r2SCAN+D4 run on AlSi3Te6 [P312] finished: shear modulus = 17 GPa, Young modulus = 42 GPa
r²SCAN run on BaZrTeO6 [P312] finished: mean atomic volume = 16.2 Å³ per atom
r2SCAN+rVV10 run on RbCdCl3 [Pnma] finished: D_calc = 3.80 g/cm3, energy above the convex hull of competing phases = -26 meV/atom, crystal binding energy relative to isolated atoms = 3.05 eV per atom
r²SCAN run on TaSi2 [I4/mmm] finished: E_form = -0.37 eV per atom; vs experimental value: TaSi2 (P6222): formation enthalpy = -116 kJ/mol (298 K)
r2SCAN, from the optical spectrum run on ScZr6N8 [Fm-3m] finished: ħω_p (Drude) = 5.44 eV
r2SCAN+U run on LuBiTi2O7 [Ima2] finished: D_calc = 7.31 g/cm3, energy above the convex hull of competing phases = 23 meV/atom
r²SCAN run on Fe3Ga2 [R-3m] finished: E_form = -0.06 eV per atom
r2SCAN+U run on Ca2FeMo3O12 [I4_1/a] finished: incompressibility = 93 GPa
r²SCAN run on Ru2Ir3Be [P4/mmm] finished: incompressibility = 330 GPa
GGA-PBEsol run on KBa4Be4V2O6(BO3)4ICl2 [P4_2nm] finished: E_form = -2.62 eV per atom
r²SCAN run on Y2MnCo3 [R-3m], (11-23) surface plane finished: work function φ = 3.25 eV
r²SCAN run on BaHgBi [P3m1] finished: incompressibility = 32 GPa
Boltzmann equation in PET-MAD, on a structure that the potential relaxed and DFT didn't run on YBO3 [R-3c], temperature: 300, grain: 20 finished: isotropic average of the lattice thermal conductivity κl at 300 K from MLP-based BTE calculations = 6.88 W/m-K, lattice contribution to the thermal conductivity at 300 K, maximum over all directions (Boltzmann transport, machine-learnt potential) = 7.25 W/m-K, min. principal κL (300 K, BTE, MLIP) = 6.70 W/m-K, MLIP-based Boltzmann-transport lattice thermal conductivity anisotropy (highest/lowest direction) at 300 K = 1.08, average isotopically pure lattice thermal conductivity at 300 K (BTE, machine-learning potential) = 6.97 W/m-K, MLIP-BTE average phonon linewidth normalized by frequency at 300 K = 1.90 %
HSE06 with spin-orbit coupling where it matters, at 300 K run on SrSe2 [P63/mmc] finished: conduction-band DOS effective mass from HSE06 = 0.75 m0
Boltzmann equation in the hybrid HSE06 run on RuBO3 [R-3c], temperature: 300 (remark: without scattering by spins) finished: average lattice thermal conductivity at 300 K (HSE06) = 54.4 W/m-K, HSE06-BTE phonon thermal conductivity at 300 K, minimised over all directions = 50.56 W/m-K, highest-to-lowest directional ratio of lattice thermal conductivity κl at 300 K obtained by solving the BTE with HSE06 = 1.12
r2SCAN+rVV10 run on Mg2SeS [R-3m], temperature: 300 finished: maximum directional lattice thermal conductivity at 300 K from the Boltzmann transport equation with r2SCAN = 5.98 W/m-K, average LTC at 300 K excluding isotope scattering, from r2SCAN Boltzmann transport calculations = 6.17 W/m-K, four-phonon contribution to the total scattering rate of heat-carrying phonons at 300 K (BTE, r2SCAN) = 11.5 %, thermal-conductivity-weighted median phonon mean free path at 300 K from r2SCAN BTE calculations = 15.1 nm, lattice thermal conductivity along the a axis at 300 K from the Boltzmann transport equation with r2SCAN = 5.98 W/m-K, b-axis lattice thermal conductivity at 300 K from the Boltzmann transport equation with r2SCAN = 5.98 W/m-K
r²SCAN run on BePdSe2 [P-4m2], (100) surface (remark: may be polar) finished: surface energy per unit area = 0.73 J m-2
r²SCAN run on CsCuTeSe3 [P213] finished: E_form = -0.52 eV per atom
r²SCAN run on Eu2Cu3Ag6In8 [R-3m] finished: shear modulus = 33 GPa, Young modulus = 86 GPa
r²SCAN run on Zn14Ta13S15 [P-4m2] finished: calculated electronic band gap = 0.00 eV
anisotropic Eliashberg theory in r2SCAN run on NaC6 [R3m], spin-orbit: if heavy finished: anisotropic Eliashberg Tc with the r2SCAN functional (incl. SOC correction, if any) = 39.7 K
r2SCAN+rVV10 run on LiCrO2 [Pnma], temperature: 300, grain: 20 (remark: without scattering by spins) finished: maximum directional lattice thermal conductivity at 300 K from the Boltzmann transport equation with r2SCAN = 21.40 W/m-K, average LTC at 300 K excluding isotope scattering, from r2SCAN Boltzmann transport calculations = 16.25 W/m-K, lattice thermal conductivity along the a axis at 300 K from the Boltzmann transport equation with r2SCAN = 13.59 W/m-K, b-axis lattice thermal conductivity at 300 K from the Boltzmann transport equation with r2SCAN = 21.40 W/m-K, c-axis lattice thermal conductivity at 300 K from the Boltzmann transport equation with r2SCAN = 12.94 W/m-K
HSE run on SmNbO4 [C2/c] (remark: 4f levels left out) finished: calculated direct gap Eg^dir = 5.35 eV, calculated band gap including spin-orbit coupling = 5.24 eV; vs experimental value: band gap = 4.95 eV (monoclinic fergusonite, powder, UV-vis diffuse reflectance)
r2SCAN+U run on Gd2CuMnO6 [P2_1/m] finished: lowest zone-center optical phonon frequency = 88 cm-1
rev-vdW-DF2 run on NBrO3 [P212121] finished: E_form = -0.17 eV per atom
r²SCAN run on Pt3SnO8 [P2/m] finished: shear modulus = 62 GPa, Young modulus = 159 GPa
r²SCAN run on NbSe4 [P4/mcc] finished: calculated electronic band gap = 0.00 eV
r2SCAN+rVV10 run on Li2BeSnTe4 [I-4], (211) surface plane finished: surface energy per unit area = 0.50 J m-2
a learned potential, harmonic, on a structure that the potential relaxed and DFT didn't run on MgZnS2 [R3m] finished: lowest zone-center optical phonon frequency (MLIP, imaginary shown as negative) = 78 cm-1, highest Γ-point phonon frequency without LO-TO splitting (machine-learning potential) = 369 cm-1, lowest cell-doubling zone-boundary phonon frequency (MLIP, imaginary modes shown as negative) = 49 cm-1, largest imaginary phonon frequency from a machine-learning potential (given as negative, 0 if none) = 0 cm-1, maximum phonon frequency (machine-learning potential) = 429 cm-1, mean phonon frequency ⟨ω⟩ (MLIP) = 236 cm-1
HSE run on BAsO3 [R3c] finished: calculated electronic band gap = 5.45 eV
the Boltzmann equation for a metal (on r2SCAN's electron-phonon coupling, with PBEsol's spin-orbit correction) run on Ir3Zn2Al [P-3m1], spin-orbit: if heavy finished: r2SCAN electron-phonon resistivity at 300 K, SOC-corrected where applicable = 6.08 μΩ cm, phonon-limited resistivity at 300 K along the most conductive direction (r2SCAN, with any spin-orbit correction) = 5.46 μΩ cm, ρ_max/ρ_min over directions (r2SCAN, SOC-corrected where applicable) = 1.44, r2SCAN electron mean free path at 300 K, including any spin-orbit correction = 18.0 nm, electron Drude lifetime τD at T = 300 K from r2SCAN, with spin–orbit correction if any = 20.0 fs, r2SCAN resistivity of a square wire of width 8 nm at 300 K, including any spin-orbit correction = 16.8 μΩ cm
r²SCAN run on protoenstatite (MgSiO3) finished: D_calc = 3.10 g/cm3, energy above the convex hull of competing phases = 6 meV/atom, crystal binding energy relative to isolated atoms = 6.04 eV per atom; vs experimental value: density = 3.1 g/cm³ (protoenstatite, theoretical density)